formula; space group; system; method; remark; result; lab value
hcp Re; P63/mmc; -; r²SCAN; -; density of states within about 0.2 eV of the Fermi energy 0.742 states/eV per atom; -
BaPbZr₂O₆; Pmm2; -; vdW-DF; -; cell volume per atom 15.6 Å³ per atom; -
TaNbMoP3; P3m1; -; PET-MAD-S 1.6 (machine-learned potential); -; elastic modulus C44 153.0 GPa; -
ZrRu₃C; Pm3̄m; -; optB86b-vdW; without LO-TO splitting; highest Γ-point phonon frequency 546 1/cm; -
CaZrO₃; P3m1; (0001) biaxial strain, ε_∥ = +2%, ε_⊥ = 0; PBE; -; "energy relative to the unstrained structure 11.94 meV atom⁻¹; average in-plane stress (σ_xx + σ_yy)/2 (tensile > 0) 7.048 GPa"; -
SrPbTi₂O₆; P4/mmm; -; optB88-vdW; -; electron effective mass m* 0.64 m0; -
InGa₅N₆; R3; (112̄0) biaxial strain, ε = -0.8%; rev-vdW-DF2; -; direction-averaged hole mass m_h (harmonic mean) 0.348 m0; -
CsGeI₂Br; Pmmm; (001) biaxial strain, ε = +2%; PET-OMAD-S (machine-learned potential); without LO-TO splitting; highest Γ-point phonon frequency 136 1/cm; -
defect chalcopyrite HgAl₂S₄; -; at 2 GPa; optB88-vdW; -; cell volume per atom 21.9 Å³ per atom; HgAl2S4 (I-4) at ambient pressure: volume = 22.07 Å³/atom (diffraction)
ScAlN₂; P3m1; at 4 GPa; PBE; -; "lowest zone-centre optic mode frequency (negative when imaginary) 204.0 1/cm; average ε_∞ 5.862"; -
Li₂Al₂SiGe₃O₁₂; P1; +1.6% uniaxial deformation along [100], cell otherwise fixed; PBE; -; electron effective mass m* 0.44 m0; -
HfZrS2Se2; -; sheet, +2% biaxial strain in its plane; PBEsol; -; "energy relative to the unstrained structure 8.623 meV atom⁻¹; mean in-plane stress (σ_xx + σ_yy)/2 (negative in compression) 1.700 N/m"; -
Si₂CGe; Pmn2₁; -; PBE; -; density of states within about 0.2 eV of the Fermi energy 0.173 states/eV per atom; -
Lu2GaBiO6; P-6m2; -; revTPSS; -; direction-averaged hole mass m_h (harmonic mean) 0.909 m0; -
PdNi₃GeSi; Pmma; at 4.5 GPa; PBE; -; "a 4.967 Å; unit-cell edge length b 3.679 Å; c-axis lattice parameter 8.078 Å; mass density 8.621 g cm⁻³; average nearest-neighbor distance 2.375 Å; minimum distance from Pd to its nearest neighbors 2.416 Å"; -
TaOS; Pmn2₁; at 6 GPa; PBEsol; -; "longest S bond length in the first coordination shell 2.493 Å; ΔV/V_0 -4.910 %"; -
V₂O₅; I4/mmm; -; PBEsol; -; cell volume per atom 15.1 Å³ per atom; V2O5 (Pmmn): volume = 12.65 Å³/atom (diffraction)
Hf2AlC3; P-3m1; -; SevenNet-l3i5 (machine-learned potential); -; formation energy from the elements -0.43 eV/atom; -
willemite-II Si₃N₄; -; at 4 GPa; PBEsol; -; lowest zone-centre optic mode frequency (negative when imaginary) 272.0 1/cm; -
In₂Al₂O₃S₃; R3; at 15 GPa; PBE; -; density of states within about 0.2 eV of the Fermi energy 0.169 states/eV per atom; -
Ga₂ScAlN₄; R3m; -; PET-OMat-S (machine-learned potential); -; "elastic modulus C44 112.4 GPa; Poisson's ratio (Voigt–Reuss–Hill average) 0.247; speed of sound (longitudinal, polycrystalline) 8.268 km/s; v_t (polycrystal) 4.789 km/s; Debye temperature from elastic wave velocities 737.5 K"; -
Na3As-type Rb₃As; P6₃/mmc; (0001) biaxial strain, ε = +1%; MACE-MPA-0 (machine-learned potential); without LO-TO splitting; highest Γ-point phonon frequency 93 1/cm; -
ZrGeO₄; I4̄m2; -; PBEsol; -; "mass density 5.068 g cm⁻³; average nearest-neighbor distance 1.931 Å; a 3.819 Å; c-axis lattice parameter 10.24 Å; average distance from the Ge site to its 6 nearest neighbors 1.928 Å"; -
KBiTi2O6; I-42m; -; r²SCAN; -; calculated bandgap energy 2.50 eV; K0.5Bi0.5TiO3 (alloy, P4mm): optical gap = 3.01 eV (ceramic, direct-gap Tauc plot, UV-visible Tauc plot)